antiperovskite Ti3InC by r2SCAN (remark: without LO-TO splitting) → top optical phonon 642 cm-1
Mo1 P1 (space group P-6m2, hexagonal), +4.5% biaxial strain in the (10-10) plane by r2SCAN (remark: without LO-TO splitting) → top optical phonon 372 cm-1; vs measured: unstrained Mo1 P1 (P-6m2): highest zone-centre phonon 409 cm⁻¹ (single crystal, Raman at room temperature)
rock salt NaF (space group Fm-3m, cubic), at 6 GPa by PET-OMAD-S (machine-learned potential) (remark: without LO-TO splitting) → top optical phonon 300 cm-1; vs measured: NaF (Fm-3m) at ambient pressure: highest zone-centre phonon 250.5 cm⁻¹
NaTlO2 (space group R-3m) by PBEsol (remark: without LO-TO splitting) → top optical phonon 422 cm-1
NaTl-type NaIn, +1.2% biaxial strain in the (001) plane by r2SCAN (remark: without LO-TO splitting) → top optical phonon 174 cm-1
P1 Y1 (space group Fm-3m, cubic) by r2SCAN (remark: without LO-TO splitting) → top optical phonon 237 cm-1
rock-salt CaS (space group Fm-3m) by PBEsol (remark: without LO-TO splitting) → top optical phonon 231 cm-1; vs measured: highest zone-centre phonon 229 cm⁻¹ (single crystal, infrared reflection)
KLi2Sb (space group Fm-3m) by PET-OMAD-S (machine-learned potential) (remark: without LO-TO splitting) → top optical phonon 248 cm-1
α-GeTe by PET-OMAD-S (machine-learned potential) (remark: without LO-TO splitting) → top optical phonon 109 cm-1; vs measured: highest zone-centre phonon 123 cm⁻¹ (rhombohedral, A1 mode, Raman)
half-Heusler TiCoSb by PET-OMAD-S (machine-learned potential) (remark: without LO-TO splitting) → top optical phonon 248 cm-1; vs measured: highest zone-centre phonon 264 cm⁻¹ (half-Heusler, 300 K, Raman spectroscopy)
Nb3Ir (space group Pm-3n) by PET-OMAD-S (machine-learned potential) (remark: without LO-TO splitting) → top optical phonon 274 cm-1
Cu2 O1 (space group Pn-3m, cubic) by PET-OMat-S (machine-learned potential) (remark: without LO-TO splitting) → top optical phonon 618 cm-1; vs measured: highest zone-centre phonon 605 cm⁻¹ (cuprite, single crystal, infrared reflectance with Kramers-Kronig transformation)
rock-salt NaCl (space group Fm-3m) by PBE (remark: without LO-TO splitting) → top optical phonon 152 cm-1; vs measured: NaCl (Fm-3m): highest zone-centre phonon 164 cm⁻¹ (film, far-infrared transmission)
In2 Ni1 (space group I4/mcm, tetragonal) by r2SCAN (remark: without LO-TO splitting) → top optical phonon 201 cm-1
rutile SnO2 (space group P42/mnm), +1% uniaxial strain along [001], other dimensions held by AM05 (remark: without LO-TO splitting) → top optical phonon 710 cm-1; vs measured: unstrained SnO2 (rutile, P42/mnm): highest zone-centre phonon 779.2 cm⁻¹ (powder, Raman)
A15 Mo3Ir by r2SCAN (remark: without LO-TO splitting) → top optical phonon 270 cm-1
ordered Si0.5Ge0.25Sn0.25 (space group Pmm2, orthorhombic), +2.25% biaxial strain in the (001) plane by PET-OMAD-S (machine-learned potential) (remark: without LO-TO splitting) → top optical phonon 431 cm-1
ordered In0.5Ga0.5N (space group I-42d, tetragonal) by PBEsol (remark: without LO-TO splitting) → top optical phonon 631 cm-1
inverse perovskite Sc3InN by PET-OMAD-S (machine-learned potential) (remark: without LO-TO splitting) → top optical phonon 480 cm-1
Na1 Se2 Tl1 (space group R-3m, rhombohedral) by MACE-MPA-0+D3(BJ) (machine-learned potential) (remark: without LO-TO splitting) → top optical phonon 167 cm-1
wurtzite InP (space group P63mc) by PET-OMAD-S (machine-learned potential) (remark: without LO-TO splitting) → top optical phonon 320 cm-1; vs measured: InP (zinc blende (B3), F-43m): highest zone-centre phonon 306.9 cm⁻¹ (confocal micro-Raman)
Ag1 Cu1 Ge2 (space group P-3m1, trigonal) by PET-OMat-S (machine-learned potential) (remark: without LO-TO splitting) → top optical phonon 203 cm-1
scheelite-type KTcO4 (space group I4_1/a, tetragonal) by PBEsol (remark: without LO-TO splitting) → top optical phonon 922 cm-1
hexagonal ReB2 by r2SCAN (remark: without LO-TO splitting) → top optical phonon 800 cm-1
Al1 Cu1 Ti2 (space group P4/mmm, tetragonal) by PET-OMat-S (machine-learned potential) (remark: without LO-TO splitting) → top optical phonon 309 cm-1
alpha-Sc by PBEsol (remark: without LO-TO splitting) → top optical phonon 236 cm-1; vs measured: highest zone-centre phonon 230.5 cm⁻¹ (inelastic neutron scattering)
C1 Hf1 N2 Ti2 (space group I4/mmm, tetragonal) by PET-OMAD-S (machine-learned potential) (remark: without LO-TO splitting) → top optical phonon 668 cm-1
HfZrCAs (space group P4/mmm) by PBEsol (remark: without LO-TO splitting) → top optical phonon 387 cm-1
2H-CuInO2 (space group P6_3/mmc, hexagonal), at 4 GPa by PBEsol (remark: without LO-TO splitting) → top optical phonon 737 cm-1; vs measured: CuInO2 (3-layer polytype, R-3m) at ambient pressure: highest zone-centre phonon 678 cm⁻¹ (powder, Raman)
Ag1 Pt2 Ru1 (space group P3m1, trigonal) by r2SCAN (remark: without LO-TO splitting) → top optical phonon 214 cm-1
B1 C1 Nb1 V1 (space group P3m1, trigonal) by PET-MAD-S 1.6 (machine-learned potential) (remark: without LO-TO splitting) → top optical phonon 691 cm-1
HfMoCO (space group P3m1) by PBEsol (remark: without LO-TO splitting) → top optical phonon 683 cm-1